Q: What does revPBE give for zinc-blende GaP in F-43m?
A: The atomic volume is 21.6 Å³/atom.
In the lab, it shows a volume of 20.24 Å³/atom (diffraction).